{"compound": "Mn3Fe2Co2", "space_group": "Fmmm", "system": "at 3 GPa", "method": "PBEsol", "volume per atom [Å³ per atom]": 10.5}
{"compound": "CdHgSTe", "space_group": "P3m1", "system": "+1% biaxial strain in the (11-20) plane", "method": "Stillinger-Weber (force field)", "remark": "without LO-TO splitting", "maximum zone-center phonon frequency (no LO-TO splitting) [1/cm]": 345}
{"compound": "TiAg", "space_group": "Pm-3m", "measured": "TiAg (P4/mmm): volume 17.17 Å³/atom (diffraction)", "method": "PET-OMat-S (machine-learned potential)", "volume per atom [Å³ per atom]": 17.7}
{"compound": "C4S6", "space_group": "P2_1/c", "system": "-2% biaxial strain in the (010) plane", "method": "r2SCAN+D3(BJ)", "CBM effective mass [m_0]": 1.64}